First-principles data

Q: What does vdW-DF-cx give for PbTiH4 in R-3m, No. 166?
A: The calculated band gap Eg is 0.00 eV.

Task: estimate the SCAN+rVV10 result for La2BiAs in P4/mmm (at 1 GPa).
Answer: volume per atom 32.2 Å³ per atom

Task: estimate the MS2 result for Mo2WCo5Ni4 in Pmm2, No. 25 (P = 4 GPa).
Answer: electronic DOS in a window of about ±0.4 eV centered on the Fermi energy 1.152 states/eV per atom

Task: estimate the DFT-PBEsol result for YCrGa5 in P4/mmm, No. 123 (alternating spin-up and spin-down (001) planes).
Answer: magnetic moment per atom 0.00 μB/atom

Task: estimate the DFT-PBEsol result for Y2ZnMnO6 in C2/m (no spin).
Answer: lattice parameter a 9.169 Å, unit cell dimension b 5.255 Å, c lattice constant 5.361 Å, ρ 6.052 g cm⁻³ and average distance from each atom to its closest neighbor 1.957 Å

Q: What does DFT (LDA) give for rock-salt gallium(III) nitride in Fm-3m, No. 225 ((110)-plane biaxial strain: +1.5%)?
A: The strain energy per atom is 6.873 meV per atom and the average in-plane stress (tensile positive) is 8.197 GPa.

Q: What does DFT-r2SCAN give for Zn5In2S8 in I-4m2, No. 119 (+1.6% strain along [110], no Poisson relaxation)?
A: The calculated direct band gap is 1.955 eV.
Experimentally, unstrained Zn5In2S8 (P3m1) has a band gap of 2.88 eV (powder, diffuse reflectance).

Q: What does DFT-PBEsol give for ZrCu8 in I4/mmm, No. 139 (keeping the ZrPt8 lattice)?
A: The electronic DOS in a window of about ±0.2 eV centered on the Fermi energy is 0.705 states/eV per atom.

Task: estimate the r2SCAN+rVV10 result for tetragonal pentaerythritol (C5H12O4).
Answer: lattice parameter a 6.019 Å, ρ 1.504 g cm⁻³ and average distance from each atom to its closest neighbor 1.072 Å
In experiments on it, a = 6.087, c = 8.496 Å (15 K, diffraction).

Q: What does DFT (LDA) give for InAlPSb in P-4m2, No. 115 (remark: doubtful: the gap is so narrow that the bands may be crossed or inverted)?
A: The calculated band gap Eg is 0.06 eV.

Task: estimate the PET-MAD-S 1.6+D3(BJ) (machine-learned potential) result for GeF4 in C2/c.
Answer: volume per atom 13.8 Å³ per atom
Experiment gives GeF4 (I-43m) a volume of 16.50 Å³/atom (diffraction).

Q: What does DFT-PBEsol give for Ga5In3N5As3 in Pm, No. 6?
A: The calculated band gap Eg is 0.00 eV.

Task: estimate the PET-OMAD-S (machine-learned potential) result for Ta4W2Mo3 in P-3m1, No. 164.
Answer: bulk modulus B 229 GPa

Task: estimate the PBEsol+DMFT result for Ba4NiAgO8 in Cmmm (+2% uniaxial strain along [100]).
Answer: largest local d moment surviving at long times in the paramagnet 0.121 μB, maximum instantaneous local moment of a d shell 1.208 μB and effective mass enhancement 1.127

Q: What does DFT-r2SCAN give for FeRhIr4 in Amm2, No. 38?
A: The electronic DOS in a window of about ±0.2 eV centered on the Fermi energy is 1.025 states/eV per atom, the degree of spin polarisation around EF is 14.02 % and the maximum spin magnetic moment on a single atom is 3.150 μB.

Q: What does AM05 give for Sr3Hg2Sn2 in Immm, No. 71 (remark: doubtful: it includes the strain energy of another functional's geometry)?
A: The E_f is -0.65 eV/atom.

Task: estimate the AM05 result for SrCu4Sn2 in I4/mcm, No. 140 ((001)-plane biaxial strain: +2.4%).
Answer: electronic DOS in a window of about ±0.4 eV centered on the Fermi energy 0.310 states/eV per atom

Task: estimate the DFT-PBEsol result for Sn4SiCGe4 in P1, No. 1 ((001)-plane biaxial strain: +1%).
Answer: volume per atom 24.0 Å³ per atom

Q: What does EAM (force field) give for Co5CuAl6 in Cmmm, No. 65?
A: The volume per atom is 13.2 Å³ per atom.

Q: What does DFT-r2SCAN give for CoRu2Sb in Fm-3m, No. 225?
A: The second-order elastic constant C12 is 175.3 GPa, the second-order elastic constant C44 is 112.9 GPa, the maximum spin magnetic moment on a single atom is 1.963 μB, the νH is 0.313, the longitudinal sound velocity vl (polycrystalline) is 5.682 km s⁻¹ and the transverse wave speed cT in a polycrystalline solid is 2.964 km s⁻¹.

Task: estimate the DFT-HSE06 result for YInTi2O7 in Imma (remark: without LO-TO splitting).
Answer: highest optical phonon frequency at Γ 821 cm^-1

Q: What does PET-OMat-S (machine-learned potential) give for CoIrNi4Zn2C2 in I4/mmm, No. 139?
A: The second-order elastic constant C44 is 59.23 GPa, the νH is 0.334, the longitudinal sound velocity vl (polycrystalline) is 5.692 km s⁻¹, the transverse wave speed cT in a polycrystalline solid is 2.840 km s⁻¹ and the Debye temperature from elastic constants is 424.9 K.

Q: What does HSE06+D3 give for C2H3As in Cmc2_1, No. 36?
A: The lattice parameter a is 6.651 Å, the unit cell dimension b is 5.899 Å, the c lattice constant is 9.304 Å, the ρ is 1.855 g cm⁻³ and the average distance from each atom to its closest neighbor is 1.247 Å.

Task: estimate the DFT-PBEsol result for CsNa2AsSe4 in I-42m.
Answer: ρ 3.774 g cm⁻³, average distance from each atom to its closest neighbor 2.639 Å, lattice parameter a 7.535 Å, c lattice constant 8.831 Å and mean distance d_avg of the 4 nearest atoms from the As site 2.334 Å

Task: estimate the DFT-PBEsol result for VNiPd in Pmmn.
Answer: electronic DOS in a window of about ±0.4 eV centered on the Fermi energy 0.872 states/eV per atom

Task: estimate the DFT-PBEsol result for rutile magnesium fluoride in P4_2/mnm, No. 136 ((110)-plane biaxial strain: +1%).
Answer: strain energy per atom 1.663 meV per atom and average in-plane stress (tensile positive) 2.346 GPa

Q: What does DFT-HSE06 give for BeCd2HgS4 in I-42m?
A: The energy at which optical absorption first reaches 10 per micrometre is 3.523 eV, the optical reflectivity at a wavelength of 589 nm is 18.82 %, the RI at 589 nm is 2.532, the absorption index k at 589 nm is 0.003, the RI at 193 nm is 2.586 and the absorption index k at 193 nm is 1.224.

Task: estimate the DFT-r2SCAN result for CsMg2Pb2As3 in Pmmm.
Answer: E_f -0.37 eV/atom

Task: estimate the PET-OMAD-S (machine-learned potential) result for Pt3AgZn2 in P4/mmm.
Answer: lowest ω_opt(Γ) (< 0 if imaginary) 58.94 cm^-1

Q: What does DFT-PBEsol give for Co7Al in Fm-3m (+1.6% biaxial strain in the (001) plane, other dimensions held)?
A: The magnetic moment per atom is 1.27 μB/atom.

Task: estimate the DFT-PBEsol result for Nb2Mn3Au in P6_3/mmc, No. 194.
Answer: bulk modulus B 248 GPa

Task: estimate the AM05 result for cubic perovskite SrTaO3 in Pm-3m.
Answer: electronic DOS in a window of about ±0.2 eV centered on the Fermi energy 0.225 states/eV per atom